Within PBE+D3(BJ), Sb2InP3 in #187 (remark: doubtful) is found to have a density of states within about 0.2 eV of the Fermi energy of 0.341 states/eV per atom.

A sheet of InGa5Te5Se in Cm (1 layer) was studied in PBE+D3(BJ) (remark: doubtful), where its electron affinity equals 3.8 eV.

Within DFT-PBEsol, CuCoFe2 in #47 is found to have a calculated band gap Eg of 0.0 eV.

the monoclinic LiBO2(010) surface (8.7 Å film) was studied in HSE06@PBE, where its calculated band gap Eg equals 6.9 eV. When bulk LiBO2 (P21/c) is measured, the optical gap is 7.56 eV (vacuum-UV transmission cutoff).

Within DFT-PBE, the Al4GeO8(001) surface in #12 (15.2 Å film) is found to have an electron affinity of 4.7 eV.

Within revTPSS, neutral Si on the Ge site (Si_Ge) (site 1 of 2) in ordered Sn0.25Ge0.5Si0.25O2 in #3 (24-atom cell, from the pure elements) (remark: doubtful: it includes the strain energy of another functional's geometry) is found to have a formation energy E_f of -2.8 eV.

A Pt-for-Ag substitution (Pt_Ag) in AgTi2 in #139 (1 in 9) was studied in SevenNet-l3i5 (machine-learned potential) (remark: doubtful: it relaxed to a cell whose proportions differ from the given one's by over 8%), where its substitution energy equals -1.6 eV.

A neutral Si vacancy (site 2 of 9) in GeSi3 in P3m1 (48-atom cell, Si-rich) was studied in PET-OMat-S (machine-learned potential), where its formation energy E_f equals 2.6 eV.

Within DFT-PBEsol, a thin (001)-oriented layer of Al4Cu (about 12 Å thick ({311} on the underlying cubic axes)) is found to have a density of states within about 0.2 eV of the Fermi energy of 0.402 states/eV per atom.

The (010) surface of Cd5S3Se2 in Cm (4.3 Å film) was studied in DFT-PBE, where its average nearest-neighbor distance ⟨dNN⟩ equals 2.506 Å, its separation of the film's two opposite outermost atomic planes equals 2.804 Å and its smallest interatomic separation equals 2.476 Å.

Within PBE+D3, a neutral vacant S site (Vac_S) (site 1 of 2) in RbK5S6 in #38 (36-atom cell, from the pure elements) (remark: doubtful: it includes the strain energy of another functional's geometry) is found to have a formation energy E_f of 1.2 eV.

Within DFT-PBE, the WRhO2S2(010) surface in #65 (16.0 Å film) is found to have a calculated band gap Eg of 0.0 eV.

Within DFT (r2SCAN), L12 LaPb3 in Pm-3m is found to have an enthalpy of formation of -0.6 eV per atom. In the lab, LaPb3 (Pm-3m) shows a formation enthalpy of -206 kJ/mol (AuCu3 type, 298 K, calorimetry).

ZnSrBaTeO6 in #216 was studied in DFT-PBEsol (remark: doubtful), where its direction-averaged hole mass mh (harmonic mean) equals 1.105 m_0.

Within r2SCAN+rVV10, the MoW2Ta(001) surface in #15 (4.5 Å film) (remark: doubtful: it includes the strain energy of another functional's geometry) is found to have a surface energy per unit area of 3.4 J/m2.

Within PBE+D3, a neutral vacant Sn site (Vac_Sn) (6-fold site) in spinel Sn3N4 in #227 (28-atom cell, Sn-rich) (remark: doubtful: it includes the strain energy of another functional's geometry) is found to have a formation energy E_f of 7.5 eV.

An Al-for-C substitution (Al_C) in SnCSi6 in #160 (1 in 4) was studied in DFT-PBE, where its substitution energy equals -1.7 eV.

Within PET-OMAD-S (machine-learned potential), the R8 Si(11-20) surface in #148 (11.7 Å film, hydrogen-capped) is found to have a surface energy referenced to the bulk and molecular H2 of 0.167 J/m2.

the Cd2MgO3(11-20) surface in #156 (3.4 Å film) was studied in MACE-MPA-0 (machine-learned potential), where its surface energy per unit area equals 0.6 J/m2.

Within DFT (r2SCAN), a thin (110)-oriented layer of InP (about 8 Å thick) is found to have an E_vac − E_VBM of 5.5 eV.

Ti3Cr2N5 in C2/m was studied in DFT-PBEsol, where its volume equals 9 Å³ per atom.

A Ge-for-Sb substitution (Ge_Sb) (site 1 of 2) in Y4Sb2S3 in #187 (16.7% Ge) was studied in DFT-PBE (remark: doubtful), where its total spin moment per cell equals 0.258 μB and its maximum local spin moment equals 0.137 μB.

Within DFT-PBEsol, Ru3NbTi2 in #65 (remark: doubtful) is found to have a density of states within about 0.4 eV of the Fermi energy of 0.613 states/eV per atom.

A neutral vacant P site (Vac_P) in SnPN3 in #38 (30-atom cell) was studied in DFT (r2SCAN), where its total spin moment per cell equals 5 μB and its maximum local spin moment equals 1.048 μB.

Within revTPSS, TaBaO3 in #221 is found to have a calculated band gap Eg of 0.0 eV.

The (010) surface of monoclinic ZrO2 in P21/c (5.2 Å film) was studied in DFT (LDA) (remark: doubtful: it includes the strain energy of another functional's geometry), where its surface energy per unit area equals 2.7 J/m2. In the lab, ZrO2 (monoclinic, P21/c) shows a mean surface energy of 2.9 J/m² (surface enthalpy, hydrated surface, averaged over facets, calorimetry on nanoparticles).

The (11-20) surface of MgGeN2 in P3m1 (12.8 Å film) was studied in DFT-PBEsol, where its average nearest-neighbor distance ⟨dNN⟩ equals 1.860 Å, its separation of the film's two opposite outermost atomic planes equals 11.79 Å and its smallest interatomic separation equals 1.731 Å.

The (100) surface of ZrPtGe2 in Pmn21 (4.1 Å film) was studied in DFT-PBE, where its average nearest-neighbor distance ⟨dNN⟩ equals 2.648 Å, its separation of the film's two opposite outermost atomic planes equals 2.997 Å and its smallest interatomic separation equals 2.618 Å.

Mg substituting for Ga (site 1 of 2) in InGa2N3 in P63mc (1 in 12) was studied in DFT-PBE, where its lattice constant a equals 3.339 Å, its cell length c equals 16.46 Å, its doped-site bond distance d_avg, averaged over the 4 nearest neighbours equals 2.112 Å and its change in average atomic volume equals 0.491 %.

PbSnBa4O8 in #10 was studied in DFT-PBE, where its volume equals 18 Å³ per atom.

Fe2Ni in I4/mmm was studied in DFT-PBE, where its density of states within about 0.4 eV of the Fermi energy equals 0.862 states/eV per atom, its spin polarization near the Fermi level equals -26.84 % and its maximum local spin moment equals 2.563 μB.

A P-for-Si substitution (P_Si) (site 1 of 3) in NbSiC2 in #156 (1 in 9) was studied in DFT (r2SCAN), where its density of states within about 0.4 eV of the Fermi energy equals 0.346 states/eV per atom.